Formula  Space group  Functional  V/N [A^3/atom]  expt.
copper thiochromite (CuCr2S4)  Pnnm, No. 58  GGA-PBE  18.0  CuCr2S4 (Fd-3m): volume 16.86 Å³/atom (diffraction)